{"compound": "calcite-type BFeO3", "method": "HSE06+D3", "remark": "D3 may have made this false", "unit-cell edge length a [Å]": 4.604, "c-axis lattice parameter [Å]": 14.429, "measured": "a = 4.626, c = 14.496 Å (calcite structure)"}
{"compound": "AlV4S8", "space_group": "F-43m", "method": "OFR2", "unit-cell edge length a [Å]": 9.565, "measured": "a = 9.688 Å (single crystal, single-crystal X-ray diffraction)"}
{"compound": "δ-Er2S3", "space_group": "P21/m", "method": "MS2", "unit-cell edge length a [Å]": 10.041, "lattice parameter b [Å]": 3.952, "c-axis lattice parameter [Å]": 17.429, "angle between the a and c axes [degrees]": 98.65}
{"compound": "A15 IrTi3", "method": "rVV10", "unit-cell edge length a [Å]": 5.040, "measured": "a = 5.007 Å (Cr3Si type (A15))"}
{"compound": "monoclinic ClKO3", "space_group": "P21/m, monoclinic", "method": "HSEsol", "unit-cell edge length a [Å]": 4.610, "lattice parameter b [Å]": 5.576, "c-axis lattice parameter [Å]": 7.009, "angle between the a and c axes [degrees]": 108.86, "measured": "a = 4.657, b = 5.591, c = 7.099 Å (single crystal, single-crystal X-ray diffraction, on the paper's own axes)"}
{"compound": "rock-salt ClLi", "space_group": "Fm-3m, cubic", "method": "r2SCAN+rVV10", "unit-cell edge length a [Å]": 5.080, "measured": "a = 5.13 Å (rock-salt (B1), 298 K)"}
{"compound": "GdScO3", "space_group": "Pnma", "method": "r2SCAN+D4", "unit-cell edge length a [Å]": 5.737, "lattice parameter b [Å]": 7.922, "c-axis lattice parameter [Å]": 5.466, "measured": "a = 5.745, b = 7.931, c = 5.481 Å (orthorhombic perovskite, Pnma setting, powder X-ray diffraction, on the paper's own axes)"}
{"compound": "Bi-I", "method": "OFR2", "unit-cell edge length a [Å]": 4.520, "c-axis lattice parameter [Å]": 11.746, "measured": "a = 4.546, c = 11.862 Å (rhombohedral layered (hexagonal setting), single crystal, 300 K, X-ray diffraction)"}